Within r²SCAN, BaI2O6 in C2/c is found to have a cell volume per atom of 18.7 Å^3/atom.

Within r2SCAN+rVV10, PaBiO4 in I4_1/amd is found to have a cell volume per atom of 13.6 Å^3/atom.

Al2Pa in R-3m was studied in PBE, where its cell volume per atom equals 20.2 Å^3/atom.

Within r²SCAN, Be3Sc2LiSi3 in P6_3/mcm is found to have a cell volume per atom of 14.5 Å^3/atom.

LaPdO3 in R-3 was studied in r²SCAN, where its cell volume per atom equals 14.3 Å^3/atom. Experimentally, LaPdO3 (Pnma) has a volume of 12.86 Å³/atom (diffraction).

Al5CuFe2 in Pnnm was studied in r²SCAN, where its cell volume per atom equals 15.1 Å^3/atom.

tetragonal Cu2S was studied in r2SCAN+rVV10, where its cell volume per atom equals 14.3 Å^3/atom. In the lab, Cu2S (P43212) shows a volume of 15.02 Å³/atom (diffraction).

H2SiO in P2_1/m was studied in r2SCAN+D4, where its cell volume per atom equals 12.7 Å^3/atom.

VMnCs2O4 in I-4 was studied in r2SCAN+rVV10, where its cell volume per atom equals 18.4 Å^3/atom.

CdRbGeAs2 in P-1 was studied in r2SCAN+rVV10, where its cell volume per atom equals 27.3 Å^3/atom. When it is measured, the volume is 27.30 Å³/atom (173 K, diffraction).

Mo2WBC in Cmcm was studied in r²SCAN, where its cell volume per atom equals 11.6 Å^3/atom.

low-cristobalite AlPO4 in C222_1 was studied in r²SCAN, where its cell volume per atom equals 14.7 Å^3/atom. Experimentally, AlPO4 (P3121) has a volume of 12.89 Å³/atom (diffraction).

Within r2SCAN+U, V11Rb6O28 in P1 is found to have a cell volume per atom of 15.6 Å^3/atom.

Within r²SCAN, NaAuO in I4/mmm is found to have a cell volume per atom of 16.9 Å^3/atom.

MoNbCl6 in C2 was studied in r2SCAN+U, where its cell volume per atom equals 26.0 Å^3/atom.

NiWB in Pnma was studied in r²SCAN, where its cell volume per atom equals 10.2 Å^3/atom.